AuCu3-type In3Y (space group No. 221) by r²SCAN+rVV10 → orientationally averaged coefficient of linear thermal expansion αL at 300 K from fully quasiharmonic r²SCAN calculations 18.8 10⁻⁶/K, fraction of the positive contribution to thermal expansion canceled by modes with negative Grüneisen parameters at 300 K (r2SCAN) 0.00 % [lab value: linear thermal expansion coefficient 18.2 10⁻⁶/K (293 K, X-ray diffraction)]
gurimite (barium orthovanadate) by r²SCAN+rVV10 → orientationally averaged coefficient of linear thermal expansion αL at 300 K from fully quasiharmonic r²SCAN calculations 15.2 10⁻⁶/K, fraction of the positive contribution to thermal expansion canceled by modes with negative Grüneisen parameters at 300 K (r2SCAN) 0.00 %
Sc2Fe3Ir (space group R-3m) by r2SCAN → orientationally averaged coefficient of linear thermal expansion αL at 300 K from fully quasiharmonic r²SCAN calculations 8.6 10⁻⁶/K, fraction of the positive contribution to thermal expansion canceled by modes with negative Grüneisen parameters at 300 K (r2SCAN) 0.00 %
tetragonal CaCdF8NaY (space group No. 119) by r2SCAN → orientationally averaged coefficient of linear thermal expansion αL at 300 K from fully quasiharmonic r²SCAN calculations 22.9 10⁻⁶/K, fraction of the positive contribution to thermal expansion canceled by modes with negative Grüneisen parameters at 300 K (r2SCAN) 0.00 %
ZrAgIn2 (space group P4/mmm) by r2SCAN → orientationally averaged coefficient of linear thermal expansion αL at 300 K from fully quasiharmonic r²SCAN calculations 15.1 10⁻⁶/K, fraction of the positive contribution to thermal expansion canceled by modes with negative Grüneisen parameters at 300 K (r2SCAN) 0.00 %
monoclinic N4YZr3 (space group No. 12) by r2SCAN → orientationally averaged coefficient of linear thermal expansion αL at 300 K from fully quasiharmonic r²SCAN calculations 7.1 10⁻⁶/K, fraction of the positive contribution to thermal expansion canceled by modes with negative Grüneisen parameters at 300 K (r2SCAN) 0.00 %
rhombohedral C2HfTa (space group No. 166) by r2SCAN → orientationally averaged coefficient of linear thermal expansion αL at 300 K from fully quasiharmonic r²SCAN calculations 5.8 10⁻⁶/K, fraction of the positive contribution to thermal expansion canceled by modes with negative Grüneisen parameters at 300 K (r2SCAN) 0.00 % [lab value: C2HfTa (alloy, Fm-3m): linear thermal expansion coefficient 7.41 10⁻⁶/K (95.7% dense, 298 to 2273 K)]
monoclinic bismuth orthoborate (space group No. 14) by r2SCAN → orientationally averaged coefficient of linear thermal expansion αL at 300 K from fully quasiharmonic r²SCAN calculations 8.1 10⁻⁶/K, fraction of the positive contribution to thermal expansion canceled by modes with negative Grüneisen parameters at 300 K (r2SCAN) 1 %
trigonal C3Ta2Zr (space group No. 164) by r2SCAN → orientationally averaged coefficient of linear thermal expansion αL at 300 K from fully quasiharmonic r²SCAN calculations 6.0 10⁻⁶/K, fraction of the positive contribution to thermal expansion canceled by modes with negative Grüneisen parameters at 300 K (r2SCAN) 0.00 %
CaCu3Ti4O12 (space group Im-3) by r2SCAN → orientationally averaged coefficient of linear thermal expansion αL at 300 K from fully quasiharmonic r²SCAN calculations 11.8 10⁻⁶/K, fraction of the positive contribution to thermal expansion canceled by modes with negative Grüneisen parameters at 300 K (r2SCAN) 0.00 %
Y3HfN4 (space group Cmmm) by r2SCAN → orientationally averaged coefficient of linear thermal expansion αL at 300 K from fully quasiharmonic r²SCAN calculations 8.1 10⁻⁶/K, fraction of the positive contribution to thermal expansion canceled by modes with negative Grüneisen parameters at 300 K (r2SCAN) 0.00 %
C15 CaNi2 (space group Fd-3m) by r2SCAN → orientationally averaged coefficient of linear thermal expansion αL at 300 K from fully quasiharmonic r²SCAN calculations 15.9 10⁻⁶/K, fraction of the positive contribution to thermal expansion canceled by modes with negative Grüneisen parameters at 300 K (r2SCAN) 0.00 %